First-principles data

[PBEsol] Zr₃Hf₂TiGe₂P [Ama2]: volume = 18 Å3/atom
[r2SCAN] CrBiTe₂ [R3̄m]: volume = 30 Å3/atom
[HSE06+D3(BJ)] C10H20MgO12 [P-1], at 0.5 GPa: volume = 8 Å3/atom [experiment: C10H20MgO12 (P-1) at ambient pressure: volume = 8.84 Å³/atom (296 K, diffraction)]
[BEEF-vdW] Ti₂ZnN MAX phase, ε_biax = +1% in the (0001) plane: volume = 14 Å3/atom
[PBEsol] Ta₂TiWN₂ [P2₁/m]: volume = 12 Å3/atom
[HSE06] CmPt₂ [Fd3̄m], external pressure of 12 GPa: volume = 18 Å3/atom
[r2SCAN] CsRb3Cu2Sn2 [Pm]: volume = 40 Å3/atom
[r2SCAN+rVV10] Mg₆TiSe₈ [Fm3̄m]: volume = 21 Å3/atom